Calculated properties

Crystal & Space group & Method & Result & lab value \\
\hline
chalcopyrite MgSiAs$_2$ & - & Boltzmann equation in the hybrid HSE06 & share of the lattice thermal conductivity that is tunnelling between modes at 300 K by the Boltzmann equation in HSE06 0.63 %; ratio of the best direction's lattice thermal conductivity to the worst's at 300 K by the Boltzmann equation in HSE06 1.00; lattice thermal conductivity in its worst direction at 300 K by the Boltzmann equation in HSE06 19.94 W/(m K); mean width of the phonons, as a share of their frequency, in HSE06 at 300 K 0.5 %; mean lattice thermal conductivity at 300 K by the Boltzmann equation in HSE06 19.97 W/(m K) & - \\
cubic Mg$_2$Ge & - & Boltzmann equation in the hybrid HSE06 & share of the lattice thermal conductivity that is tunnelling between modes at 300 K by the Boltzmann equation in HSE06 2.14 %; ratio of the best direction's lattice thermal conductivity to the worst's at 300 K by the Boltzmann equation in HSE06 1.00; lattice thermal conductivity in its worst direction at 300 K by the Boltzmann equation in HSE06 9.49 W/(m K); mean width of the phonons, as a share of their frequency, in HSE06 at 300 K 1.2 %; mean lattice thermal conductivity in HSE06 at 300 K 9.49 W/(m K) & thermal conductivity = 0.1 W/(cm K) (298 K, modulated Angström method) \\
CuAl$_3$As$_2$Te$_2$ & P-4m2 & Boltzmann equation in the hybrid HSE06 & share of the lattice thermal conductivity that is tunnelling between modes at 300 K by the Boltzmann equation in HSE06 0.39 %; ratio of the best direction's lattice thermal conductivity to the worst's at 300 K by the Boltzmann equation in HSE06 2.08; lattice thermal conductivity in its worst direction at 300 K by the Boltzmann equation in HSE06 7.53 W/(m K); mean width of the phonons, as a share of their frequency, at 300 K by the Boltzmann equation in HSE06 0.59 %; mean lattice thermal conductivity at 300 K by the Boltzmann equation in HSE06 12.96 W/(m K); mean lattice thermal conductivity in HSE06 at 300 K in grains of 20 nm 3.16 W/(m K) & - \\
ZrAuIn & F-43m & Boltzmann equation in the hybrid HSE06 & share of the lattice thermal conductivity that is tunnelling between modes at 300 K by the Boltzmann equation in HSE06 0.49 %; ratio of the best direction's lattice thermal conductivity to the worst's at 300 K by the Boltzmann equation in HSE06 1.00; lattice thermal conductivity in its worst direction at 300 K by the Boltzmann equation in HSE06 13.61 W/(m K); mean width of the phonons, as a share of their frequency, at 300 K by the Boltzmann equation in HSE06 0.48 %; mean lattice thermal conductivity in HSE06 at 300 K 13.6 W/(m K) & - \\
orthorhombic perovskite YScO$_3$ & - & Boltzmann equation in the hybrid HSE06 & share of the lattice thermal conductivity that is tunnelling between modes at 300 K by the Boltzmann equation in HSE06 19.00 %; ratio of the lattice thermal conductivity in HSE06 at 300 K in the best direction to that in the worst 1.17; lattice thermal conductivity in HSE06 at 300 K in the worst direction 3.04 W/(m K); mean width of the phonons, as a share of their frequency, in HSE06 at 300 K 3.8 %; mean lattice thermal conductivity at 300 K by the Boltzmann equation in HSE06 3.26 W/(m K) & YScO3 (cubic sesquioxide, Ia-3): thermal conductivity = 4.1 W/(m K) (single crystal, undoped) \\
ZnSc$_2$O$_4$ spinel & - & Boltzmann equation in the hybrid HSE06 & share of the lattice thermal conductivity that is tunnelling between modes at 300 K by the Boltzmann equation in HSE06 3.77 %; ratio of the best direction's lattice thermal conductivity to the worst's at 300 K by the Boltzmann equation in HSE06 1.00; lattice thermal conductivity in its worst direction at 300 K by the Boltzmann equation in HSE06 15.17 W/(m K); mean width of the phonons, as a share of their frequency, in HSE06 at 300 K 1.7 %; mean lattice thermal conductivity at 300 K by the Boltzmann equation in HSE06 15.17 W/(m K) & - \\
AgHg2AlS4 & I-42m & Boltzmann equation in the hybrid HSE06 & share of the lattice thermal conductivity that is tunnelling between modes at 300 K by the Boltzmann equation in HSE06 15.63 %; ratio of the best direction's lattice thermal conductivity to the worst's at 300 K by the Boltzmann equation in HSE06 1.24; lattice thermal conductivity in its worst direction at 300 K by the Boltzmann equation in HSE06 0.71 W/(m K); mean width of the phonons, as a share of their frequency, at 300 K by the Boltzmann equation in HSE06 5.45 %; mean lattice thermal conductivity at 300 K by the Boltzmann equation in HSE06 0.82 W/(m K); mean lattice thermal conductivity in HSE06 at 300 K in grains of 20 nm 0.416 W/(m K) & - \\
SrGaO(BO$_3$) & Ccc2 & Boltzmann equation in the hybrid HSE06 & share of the lattice thermal conductivity that is tunnelling between modes at 300 K by the Boltzmann equation in HSE06 24.83 %; ratio of the best direction's lattice thermal conductivity to the worst's at 300 K by the Boltzmann equation in HSE06 1.96; lattice thermal conductivity in HSE06 at 300 K in the worst direction 1.16 W/(m K); mean width of the phonons, as a share of their frequency, at 300 K by the Boltzmann equation in HSE06 3.67 %; mean lattice thermal conductivity at 300 K by the Boltzmann equation in HSE06 1.66 W/(m K) & - \\
stannite CZGeS & - & Boltzmann equation in the hybrid HSE06 & share of the lattice thermal conductivity that is tunnelling between modes at 300 K by the Boltzmann equation in HSE06 2.01 %; ratio of the best direction's lattice thermal conductivity to the worst's at 300 K by the Boltzmann equation in HSE06 1.13; lattice thermal conductivity in its worst direction at 300 K by the Boltzmann equation in HSE06 7.38 W/(m K); mean width of the phonons, as a share of their frequency, at 300 K by the Boltzmann equation in HSE06 2.94 %; mean lattice thermal conductivity in HSE06 at 300 K 8 W/(m K) & - \\
Ga2V3O8 & C2/c & Boltzmann equation in the hybrid HSE06 & share of the lattice thermal conductivity that is tunnelling between modes at 300 K by the Boltzmann equation in HSE06 2.12 %; mean width of the phonons, as a share of their frequency, in HSE06 at 300 K 1.0 % & - \\
BaY$_2$O$_4$ & Pnma & Boltzmann equation in the hybrid HSE06 & share of the lattice thermal conductivity that is tunnelling between modes at 300 K by the Boltzmann equation in HSE06 8.00 %; ratio of the best direction's lattice thermal conductivity to the worst's at 300 K by the Boltzmann equation in HSE06 2.65; lattice thermal conductivity in its worst direction at 300 K by the Boltzmann equation in HSE06 3.07 W/(m K); mean width of the phonons, as a share of their frequency, at 300 K by the Boltzmann equation in HSE06 2.30 %; mean lattice thermal conductivity at 300 K by the Boltzmann equation in HSE06 4.96 W/(m K); mean lattice thermal conductivity in HSE06 at 300 K in grains of 20 nm 2.43 W/(m K) & thermal conductivity = 3.1 W/(m K) (orthorhombic, 298 K) \\
CuScSe$_2$ & R3m & Boltzmann equation in the hybrid HSE06 & share of the lattice thermal conductivity that is tunnelling between modes at 300 K by the Boltzmann equation in HSE06 6.16 %; ratio of the best direction's lattice thermal conductivity to the worst's at 300 K by the Boltzmann equation in HSE06 1.37; lattice thermal conductivity in its worst direction at 300 K by the Boltzmann equation in HSE06 1.93 W/(m K); mean width of the phonons, as a share of their frequency, at 300 K by the Boltzmann equation in HSE06 6.92 %; mean lattice thermal conductivity in HSE06 at 300 K 2.41 W/(m K) & - \\
zinc-blende ZnS & F-43m & Boltzmann equation in the hybrid HSE06 & share of the lattice thermal conductivity that is tunnelling between modes at 300 K by the Boltzmann equation in HSE06 1.01 %; ratio of the best direction's lattice thermal conductivity to the worst's at 300 K by the Boltzmann equation in HSE06 1.00; lattice thermal conductivity in its worst direction at 300 K by the Boltzmann equation in HSE06 35.47 W/(m K); mean width of the phonons, as a share of their frequency, at 300 K by the Boltzmann equation in HSE06 1.93 %; mean lattice thermal conductivity in HSE06 at 300 K 35.5 W/(m K) & thermal conductivity = 26.5 W/(m K) (zincblende, 273 K) \\
Mg$_2$OS & Pmmn & Boltzmann equation in the hybrid HSE06 & share of the lattice thermal conductivity that is tunnelling between modes at 300 K by the Boltzmann equation in HSE06 5.07 %; ratio of the best direction's lattice thermal conductivity to the worst's at 300 K by the Boltzmann equation in HSE06 1.89; lattice thermal conductivity in its worst direction at 300 K by the Boltzmann equation in HSE06 5.87 W/(m K); mean width of the phonons, as a share of their frequency, at 300 K by the Boltzmann equation in HSE06 1.86 %; mean lattice thermal conductivity in HSE06 at 300 K 8.2 W/(m K) & - \\
La$_2$ZrO$_5$ & Pnma & Boltzmann equation in the hybrid HSE06 & share of the lattice thermal conductivity that is tunnelling between modes at 300 K by the Boltzmann equation in HSE06 16.89 %; ratio of the best direction's lattice thermal conductivity to the worst's at 300 K by the Boltzmann equation in HSE06 1.32; lattice thermal conductivity in its worst direction at 300 K by the Boltzmann equation in HSE06 3.09 W/(m K); mean width of the phonons, as a share of their frequency, at 300 K by the Boltzmann equation in HSE06 3.01 %; mean lattice thermal conductivity in HSE06 at 300 K 3.46 W/(m K) & - \\
Ba$_4$SnO$_6$ & R-3c & Boltzmann equation in the hybrid HSE06 & share of the lattice thermal conductivity that is tunnelling between modes at 300 K by the Boltzmann equation in HSE06 16.73 %; ratio of the best direction's lattice thermal conductivity to the worst's at 300 K by the Boltzmann equation in HSE06 1.50; lattice thermal conductivity in HSE06 at 300 K in the worst direction 1.92 W/(m K); mean width of the phonons, as a share of their frequency, at 300 K by the Boltzmann equation in HSE06 2.96 %; mean lattice thermal conductivity at 300 K by the Boltzmann equation in HSE06 2.24 W/(m K) & - \\
Cu$_2$MgSiSe$_2$S$_2$ & C2 & Boltzmann equation in the hybrid HSE06 & share of the lattice thermal conductivity that is tunnelling between modes at 300 K by the Boltzmann equation in HSE06 2.67 %; ratio of the best direction's lattice thermal conductivity to the worst's at 300 K by the Boltzmann equation in HSE06 1.15; lattice thermal conductivity in its worst direction at 300 K by the Boltzmann equation in HSE06 3.92 W/(m K); mean width of the phonons, as a share of their frequency, in HSE06 at 300 K 3.0 %; mean lattice thermal conductivity at 300 K by the Boltzmann equation in HSE06 4.20 W/(m K) & - \\
Zn$_2$SnGeN$_4$ & Pmn2$_1$ & Boltzmann equation in the hybrid HSE06 & share of the lattice thermal conductivity that is tunnelling between modes at 300 K by the Boltzmann equation in HSE06 0.41 %; ratio of the best direction's lattice thermal conductivity to the worst's at 300 K by the Boltzmann equation in HSE06 1.18; lattice thermal conductivity in its worst direction at 300 K by the Boltzmann equation in HSE06 42.31 W/(m K); mean width of the phonons, as a share of their frequency, at 300 K by the Boltzmann equation in HSE06 0.58 %; mean lattice thermal conductivity in HSE06 at 300 K 47.2 W/(m K) & - \\
LiGeBO$_4$ & I-4 & Boltzmann equation in the hybrid HSE06 & share of the lattice thermal conductivity that is tunnelling between modes at 300 K by the Boltzmann equation in HSE06 0.66 %; ratio of the best direction's lattice thermal conductivity to the worst's at 300 K by the Boltzmann equation in HSE06 1.01; lattice thermal conductivity in its worst direction at 300 K by the Boltzmann equation in HSE06 20.24 W/(m K); mean width of the phonons, as a share of their frequency, at 300 K by the Boltzmann equation in HSE06 0.89 %; mean lattice thermal conductivity in HSE06 at 300 K 20.28 W/(m K) & - \\
CdGa4Sb4Se & R3m & Boltzmann equation in the hybrid HSE06 & share of the lattice thermal conductivity that is tunnelling between modes at 300 K by the Boltzmann equation in HSE06 0.75 %; ratio of the best direction's lattice thermal conductivity to the worst's at 300 K by the Boltzmann equation in HSE06 1.63; lattice thermal conductivity in its worst direction at 300 K by the Boltzmann equation in HSE06 8.08 W/(m K); mean width of the phonons, as a share of their frequency, at 300 K by the Boltzmann equation in HSE06 0.81 %; mean lattice thermal conductivity at 300 K by the Boltzmann equation in HSE06 11.48 W/(m K); mean lattice thermal conductivity in HSE06 at 300 K in grains of 20 nm 2.5 W/(m K) & - \\
La$_3$MoO$_6$ & R-3 & Boltzmann equation in the hybrid HSE06 & share of the lattice thermal conductivity that is tunnelling between modes at 300 K by the Boltzmann equation in HSE06 5.65 %; mean width of the phonons, as a share of their frequency, at 300 K by the Boltzmann equation in HSE06 2.10 % & - \\
wurtzite BP & P63mc & Boltzmann equation in the hybrid HSE06 & share of the lattice thermal conductivity that is tunnelling between modes at 300 K by the Boltzmann equation in HSE06 0.01 %; ratio of the best direction's lattice thermal conductivity to the worst's at 300 K by the Boltzmann equation in HSE06 1.24; lattice thermal conductivity in its worst direction at 300 K by the Boltzmann equation in HSE06 408.07 W/(m K); mean width of the phonons, as a share of their frequency, in HSE06 at 300 K 0.1 %; mean lattice thermal conductivity in HSE06 at 300 K 472.32 W/(m K) & BP (F-43m): thermal conductivity = 490 W/(m K) (295 K, time-domain thermoreflectance) \\
Na$_2$HfTe$_3$ & C2/m & Boltzmann equation in the hybrid HSE06 & share of the lattice thermal conductivity that is tunnelling between modes at 300 K by the Boltzmann equation in HSE06 22.88 %; ratio of the best direction's lattice thermal conductivity to the worst's at 300 K by the Boltzmann equation in HSE06 1.66; lattice thermal conductivity in its worst direction at 300 K by the Boltzmann equation in HSE06 0.49 W/(m K); mean width of the phonons, as a share of their frequency, at 300 K by the Boltzmann equation in HSE06 6.30 %; mean lattice thermal conductivity in HSE06 at 300 K 0.70 W/(m K) & - \\
Sr$_3$Ga$_3$N$_5$ & P-1 & Boltzmann equation in the hybrid HSE06 & share of the lattice thermal conductivity that is tunnelling between modes at 300 K by the Boltzmann equation in HSE06 10.00 %; ratio of the lattice thermal conductivity in HSE06 at 300 K in the best direction to that in the worst 1.35; lattice thermal conductivity in HSE06 at 300 K in the worst direction 3.13 W/(m K); mean width of the phonons, as a share of their frequency, in HSE06 at 300 K 2.0 %; mean lattice thermal conductivity at 300 K by the Boltzmann equation in HSE06 3.53 W/(m K) & - \\
alpha-SrSiO3 & C2/c & Boltzmann equation in the hybrid HSE06 & share of the lattice thermal conductivity that is tunnelling between modes at 300 K by the Boltzmann equation in HSE06 15.01 %; ratio of the lattice thermal conductivity in HSE06 at 300 K in the best direction to that in the worst 1.4; lattice thermal conductivity in HSE06 at 300 K in the worst direction 2.07 W/(m K); mean width of the phonons, as a share of their frequency, in HSE06 at 300 K 2.8 %; mean lattice thermal conductivity at 300 K by the Boltzmann equation in HSE06 2.38 W/(m K) & - \\
hexagonal YGaO$_3$ & P6$_3$cm & Boltzmann equation in the hybrid HSE06 & share of the lattice thermal conductivity that is tunnelling between modes at 300 K by the Boltzmann equation in HSE06 7.84 %; ratio of the best direction's lattice thermal conductivity to the worst's at 300 K by the Boltzmann equation in HSE06 1.53; lattice thermal conductivity in its worst direction at 300 K by the Boltzmann equation in HSE06 8.79 W/(m K); mean width of the phonons, as a share of their frequency, at 300 K by the Boltzmann equation in HSE06 2.99 %; mean lattice thermal conductivity in HSE06 at 300 K 10.35 W/(m K) & - \\
RuAl$_3$ & P4$_2$/mnm & Boltzmann equation in the hybrid HSE06 & share of the lattice thermal conductivity that is tunnelling between modes at 300 K by the Boltzmann equation in HSE06 3.11 %; ratio of the best direction's lattice thermal conductivity to the worst's at 300 K by the Boltzmann equation in HSE06 1.29; lattice thermal conductivity in its worst direction at 300 K by the Boltzmann equation in HSE06 7.50 W/(m K); mean width of the phonons, as a share of their frequency, in HSE06 at 300 K 1.2 %; mean lattice thermal conductivity in HSE06 at 300 K 8.93 W/(m K) & - \\
K$_3$Tb(PO$_4$)$_2$ & P2$_1$/m & Boltzmann equation in the hybrid HSE06 & share of the lattice thermal conductivity that is tunnelling between modes at 300 K by the Boltzmann equation in HSE06 30.96 %; ratio of the best direction's lattice thermal conductivity to the worst's at 300 K by the Boltzmann equation in HSE06 1.60; lattice thermal conductivity in its worst direction at 300 K by the Boltzmann equation in HSE06 0.82 W/(m K); mean width of the phonons, as a share of their frequency, at 300 K by the Boltzmann equation in HSE06 4.41 %; mean lattice thermal conductivity in HSE06 at 300 K 1.09 W/(m K) & - \\
SrGeTeO$_6$ & P312 & Boltzmann equation in the hybrid HSE06 & share of the lattice thermal conductivity that is tunnelling between modes at 300 K by the Boltzmann equation in HSE06 1.98 %; ratio of the best direction's lattice thermal conductivity to the worst's at 300 K by the Boltzmann equation in HSE06 2.28; lattice thermal conductivity in its worst direction at 300 K by the Boltzmann equation in HSE06 5.47 W/(m K); mean width of the phonons, as a share of their frequency, in HSE06 at 300 K 1.0 %; mean lattice thermal conductivity in HSE06 at 300 K 10.12 W/(m K) & - \\
Y$_2$O$_2$(O$_2$) & C2/m & Boltzmann equation in the hybrid HSE06 & share of the lattice thermal conductivity that is tunnelling between modes at 300 K by the Boltzmann equation in HSE06 1.16 %; ratio of the best direction's lattice thermal conductivity to the worst's at 300 K by the Boltzmann equation in HSE06 1.18; lattice thermal conductivity in its worst direction at 300 K by the Boltzmann equation in HSE06 15.11 W/(m K); mean width of the phonons, as a share of their frequency, in HSE06 at 300 K 1.2 %; mean lattice thermal conductivity at 300 K by the Boltzmann equation in HSE06 16.93 W/(m K) & - \\
BeZnGe$_2$Sb$_4$ & I-42m & Boltzmann equation in the hybrid HSE06 & share of the lattice thermal conductivity that is tunnelling between modes at 300 K by the Boltzmann equation in HSE06 0.26 %; mean width of the phonons, as a share of their frequency, at 300 K by the Boltzmann equation in HSE06 0.50 % & - \\
MnSb$_2$O$_4$ & P4$_2$/mbc & Boltzmann equation in the hybrid HSE06 & share of the lattice thermal conductivity that is tunnelling between modes at 300 K by the Boltzmann equation in HSE06 15.28 %; mean width of the phonons, as a share of their frequency, at 300 K by the Boltzmann equation in HSE06 2.73 % & - \\